DFT results

Calculations on chalcopyrite CuInS2 with DFT-PBEsol (remark: without LO-TO splitting) yield a top zone-centre optical mode of 319 1/cm. Experiment gives it a highest zone-centre phonon of 328 cm⁻¹ (infrared spectroscopy).